First-principles data

Crystal, Symmetry, experiment, Method, Result
BaGa2Te4, I422, -, HSE, theoretical VBM–CBM gap 1.1 eV
AuCaSn, F-43m, AuCaSn (Pnma): volume = 23.54 Å³/atom (diffraction), r²SCAN, volume per atom 26 Å³ per atom
Li6CoCl8, Fm-3m, volume = 17.99 Å³/atom (diffraction), r²SCAN, volume per atom 18 Å³ per atom
BaS6Sc2Zr, P312, -, r²SCAN+rVV10, theoretical VBM–CBM gap 1.7 eV
Na2O10Te2U, C2/m, -, r²SCAN, theoretical VBM–CBM gap 2.4 eV
Ba2Br2CuO2, P21/m, -, r²SCAN+rVV10, net magnetization 0.0 μ_B/atom
BFO, Pmn21, "B3O3F3 (phase not stated): formation enthalpy = -2454 kJ/mol, or -2.826 eV/atom (298.15 K, solution calorimetry)", HSE06+D3, formation energy -2.7 eV/atom
Be2H7La, R-3m, -, r²SCAN, volume per atom 11 Å³ per atom